{"formula": "wurtzite GaN with Zn on 25% of the cation sites and W on 8.33% of the cation sites", "case": "stress-free, one quasi-random Ga32Zn12W4N48 cell", "xc": "r2SCAN", "remark": "not checked against measurements", "lattice constant a [Å]": 3.230, "c-axis lattice parameter [Å]": 5.236}
{"formula": "rock-salt GaN with 18.8% Zr substitution and 6.25% compensating cation vacancies (both per cation site)", "case": "stress-free, one quasi-random Ga36Zr9N48 cell", "xc": "r2SCAN+rVV10", "remark": "not checked against measurements", "lattice constant a [Å]": 4.321}
{"formula": "rutile TiO2 with 1 Sn for Ti in 8 formula units", "case": "(101) film clamped to the lattice of IrO2, space group P-1, the ideal rutile cell's axes", "xc": "PBEsol", "remark": "not checked against measurements; for one orientation of the dopants", "a [Å]": 4.647, "b [Å]": 4.472, "c-axis lattice constant [Å]": 2.989, "volume per formula unit [Å3]": 31.05, "maximum angular distortion of the unit cell from 90° [degrees]": 1.2}
{"formula": "Gd-substituted wurtzite Al0.83Sc0.17N (4.17% cation-site substitution)", "case": "stress-free, one quasi-random Al38Sc8Gd2N48 cell", "xc": "r2SCAN", "remark": "not checked against measurements", "lattice constant a [Å]": 3.213, "c-axis lattice parameter [Å]": 5.053}
{"formula": "Zn12Y", "sg": "No. 139", "xc": "r2SCAN", "a [Å]": 8.747, "c-axis lattice parameter [Å]": 5.131, "experimental value": "a = 8.875, c = 5.192 Å (diffraction)"}
{"formula": "Ce-substituted Pca2₁ Hf0.5Zr0.5O2, 6.25% of cation sites", "case": "(111) film at +2% biaxial strain, one quasi-random Hf15Zr15Ce2O64 cell", "xc": "PBEsol", "remark": "not checked against measurements", "lattice constant a [Å]": 5.304, "lattice parameter b [Å]": 5.107, "c-axis lattice parameter [Å]": 5.118}
{"formula": "Pb3RuLa5", "sg": "No. 193", "xc": "r2SCAN", "a [Å]": 9.723, "c-axis lattice parameter [Å]": 7.157}
{"formula": "polar orthorhombic (Pca21) ZrO2 with N on 3.12% of the anion sites and H on 3.12% of the anion sites", "case": "stress-free, Zr32O60N2H2 cell", "xc": "r2SCAN", "remark": "not checked against measurements", "lattice constant a [Å]": 5.281, "lattice parameter b [Å]": 5.072, "c-axis lattice parameter [Å]": 5.112}
{"formula": "La-substituted wurtzite Al0.67Sc0.33N (8.33% cation-site substitution)", "case": "(0001) film at 0% biaxial strain, one quasi-random Al28Sc16La4N48 cell", "xc": "PBEsol", "remark": "not checked against measurements", "lattice constant a [Å]": 3.333, "c-axis lattice parameter [Å]": 5.075}
{"formula": "NaPd3Si2", "sg": "Imm2", "case": "axes c < a < b", "xc": "r2SCAN", "a [Å]": 7.058, "b [Å]": 9.746, "c-axis lattice parameter [Å]": 5.696}
{"formula": "polar orthorhombic Hf0.5Zr0.5O2 (space group 29) with cation-site Sr at 3.12% and compensating O vacancies on 1.56% of the O sublattice", "case": "(001) film at +3% biaxial strain, one quasi-random Zr16Hf15SrO63 cell", "xc": "r2SCAN+rVV10", "remark": "not checked against measurements", "lattice constant a [Å]": 5.420, "lattice parameter b [Å]": 5.197, "c-axis lattice parameter [Å]": 5.006}
{"formula": "L12 zirconium trialuminide", "xc": "RPBE", "a [Å]": 4.132, "experimental value": "a = 4.05 Å (L1_2, precipitate in Al-Li alloys)"}
{"formula": "polar orthorhombic Hf0.5Zr0.5O2 (space group 29) with cation-site Al at 6.25% and compensating O vacancies on 1.56% of the O sublattice", "case": "(001) film at -3% biaxial strain, one quasi-random Hf15Zr15Al2O63 cell", "xc": "r2SCAN+rVV10", "remark": "not checked against measurements", "lattice constant a [Å]": 5.083, "lattice parameter b [Å]": 4.868, "c-axis lattice parameter [Å]": 5.148}
{"formula": "wurtzite Al0.67Sc0.33N with 2.08% Ti on the cation sublattice and 2.08% C on the anion sublattice", "case": "stress-free, one quasi-random Al31Sc16TiCN47 cell", "xc": "r2SCAN+rVV10", "remark": "not checked against measurements", "lattice constant a [Å]": 3.273, "c-axis lattice parameter [Å]": 4.981}
{"formula": "Lu-substituted wurtzite GaN (16.7% cation-site substitution)", "case": "(0001) film at -1% biaxial strain, one quasi-random Ga40Lu8N48 cell", "xc": "PBEsol", "remark": "not checked against measurements", "lattice constant a [Å]": 3.236, "c-axis lattice parameter [Å]": 5.279}
{"formula": "rock salt GaN with compensating vacancies on 2.08% of the cation sites and compensating vacancies on 2.08% of the N sites", "case": "stress-free, Ga47N47 cell", "xc": "LDA", "lattice constant a [Å]": 4.193}
{"formula": "polar Pca2₁ phase of Hf0.5Zr0.5O2 with 6.25 cat.% Ga and 6.25 cat.% Ta", "case": "stress-free, one quasi-random Hf14Zr14Ga2Ta2O64 cell", "xc": "r2SCAN+rVV10", "remark": "not checked against measurements", "lattice constant a [Å]": 5.253, "lattice parameter b [Å]": 5.010, "c-axis lattice parameter [Å]": 5.045}
{"formula": "polar orthorhombic (Pca21) ZrO2 with Ti on 12.5% of the cation sites", "case": "(001) film at 0% biaxial strain, one quasi-random Zr28Ti4O64 cell", "xc": "r2SCAN", "remark": "not checked against measurements", "lattice constant a [Å]": 5.295, "lattice parameter b [Å]": 5.030, "c-axis lattice parameter [Å]": 5.074}
{"formula": "h-BN-like GaN with 16.7% Gd substitution on the cation sublattice, layers constrained to be planar", "case": "stress-free, one quasi-random Ga40Gd8N48 cell", "xc": "LDA", "remark": "not checked against measurements", "lattice constant a [Å]": 3.402, "c-axis lattice parameter [Å]": 4.726}
{"formula": "zinc blende AlN with Sb on 16.7% of the cation sites", "case": "stress-free, one quasi-random Al40Sb8N48 cell", "xc": "LDA", "remark": "not checked against measurements", "lattice constant a [Å]": 4.466}
{"formula": "C49 titanium disilicide", "xc": "RPBE", "a [Å]": 3.5697, "b [Å]": 13.6729, "c-axis lattice parameter [Å]": 3.5987, "experimental value": "TiSi2 (Cmcm): a = 3.55, b = 13.49, c = 3.55 Å (film, X-ray diffraction, on the paper's own axes)"}
{"formula": "polar orthorhombic (Pca21) ZrO2 with S on 6.25% of the anion sites", "case": "stress-free, Zr32O60S4 cell", "xc": "r2SCAN+rVV10", "remark": "not checked against measurements", "lattice constant a [Å]": 5.324, "lattice parameter b [Å]": 5.143, "c-axis lattice parameter [Å]": 5.103}
{"formula": "rock salt Al0.67Sc0.33N with B on 8.33% of the cation sites", "case": "stress-free, one quasi-random Al28Sc16B4N48 cell", "xc": "r2SCAN+rVV10", "remark": "not checked against measurements", "lattice constant a [Å]": 4.230}
{"formula": "rock salt AlN with compensating vacancies on 2.08% of the cation sites and compensating vacancies on 2.08% of the N sites", "case": "stress-free, Al47N47 cell", "xc": "r2SCAN", "lattice constant a [Å]": 4.045}